First-principles data

Calculations on ordered BiSbS1.5Te1.5 in Cm with PBE+D3(BJ) yield a volume per atom of 28.5 Å^3/atom. With PBE+D3(BJ), we obtain for epsilon-GaTe a volume per atom of 29.9 Å^3/atom. When GaTe (C2/m) is measured, the volume is 29.94 Å³/atom (diffraction). Calculations on cubic ZrN with LDA yield a volume per atom of 11.6 Å^3/atom. When ZrN (Fm-3m) is measured, the volume is 11.99 Å³/atom (diffraction). Calculations on ordered Sn0.5Ge0.5O2 in I-4m2 with rigid-ion Morse (force field) yield a volume per atom of 11.7 Å^3/atom. With EAM (force field), we obtain for Pd3Au in Fm-3m a volume per atom of 15.6 Å^3/atom. Calculations on Ge3ZnO4 in Cmmm with PBE yield a volume per atom of 12.6 Å^3/atom. Calculations on Hg2GeO4 in Fddd with MACE-MPA-0+D3(BJ) (machine-learned potential) yield a volume per atom of 15.2 Å^3/atom. As measured, Hg2GeO4 (Fddd) has a volume of 14.35 Å³/atom (diffraction). With MACE-MPA-0 (machine-learned potential), we obtain for ordered In0.5Al0.5GaO3 in R3 a volume per atom of 10.4 Å^3/atom. Calculations on ordered Si0.5Sn0.5 in P6_3mc with r2SCAN yield a volume per atom of 27.2 Å^3/atom. Calculations on IrNiGeSi in Pmm2 with MACE-MPA-0 (machine-learned potential) yield a volume per atom of 13.5 Å^3/atom. With EAM (force field), we obtain for L12 NiAu3 in Pm-3m a volume per atom of 15.6 Å^3/atom. Calculations on ZrTiN2 in P4/mmm with PBEsol yield a volume per atom of 10.7 Å^3/atom. With LDA, we obtain for rock-salt HfC in Fm-3m a volume per atom of 12.0 Å^3/atom. Calculations on Tl2In2IClBr2 in P4mm with MACE-MPA-0 (machine-learned potential) yield a volume per atom of 36.1 Å^3/atom. With PBE, we obtain for TaMoN in P4/nmm a volume per atom of 12.5 Å^3/atom. In the lab, it shows a volume of 12.34 Å³/atom (diffraction). Calculations on Sn2SSe3 in Pc with r2SCAN+D3(BJ) yield a volume per atom of 25.5 Å^3/atom. With PBE, we obtain for ordered Ge0.5Sn2.5N4 in Pm a volume per atom of 16.2 Å^3/atom. Calculations on NaAu3 in Fm-3m with PET-OMat-S (machine-learned potential) yield a volume per atom of 18.8 Å^3/atom. Calculations on 2H-NbS2 with PBE+D3(BJ) yield a volume per atom of 18.7 Å^3/atom. Calculations on Y3In2N5 in R-3m with r2SCAN yield a volume per atom of 13.8 Å^3/atom. Calculations on galena (PbS) with PBE yield a volume per atom of 27.5 Å^3/atom. Experiment gives PbS (Fm-3m) a volume of 25.98 Å³/atom (200 K, diffraction). Calculations on ordered Ge0.8Si0.2 in C2/m with SevenNet-0 (machine-learned potential) yield a volume per atom of 22.8 Å^3/atom. With r2SCAN, we obtain for CaBi2O6 in Pmn21 a volume per atom of 14.4 Å^3/atom. Calculations on GaAlP2 in R3m with PBE yield a volume per atom of 20.9 Å^3/atom.